DFT results

We ran r2SCAN on NbScN2 in R-3m and found that its volume is 10.9 Å³ per atom. We ran r2SCAN+rVV10 on HgMg3Te4 in I-42m and found that its volume is 33.7 Å³ per atom. We ran r2SCANh on TiPb2O4 in P42/mbc and found that its volume is 16.1 Å³ per atom. When MgSnSb2 in I-42d is calculated with r2SCAN, the volume is 34.8 Å³ per atom. When TaSi2N4 in R3m is calculated with r2SCAN, the volume is 11.0 Å³ per atom. When Ir2BaP2 in I4/mmm is calculated with r2SCAN, the volume is 20.0 Å³ per atom. Experimentally, Ir2BaP2 (I4/mmm) has a volume of 19.58 Å³/atom (diffraction). When Sr3BN3 in P4/mmm is calculated with r2SCAN, the volume is 17.5 Å³ per atom. We ran HSE06 on Al2Os2RuGe3 in P-4n2 and found that its volume is 14.7 Å³ per atom.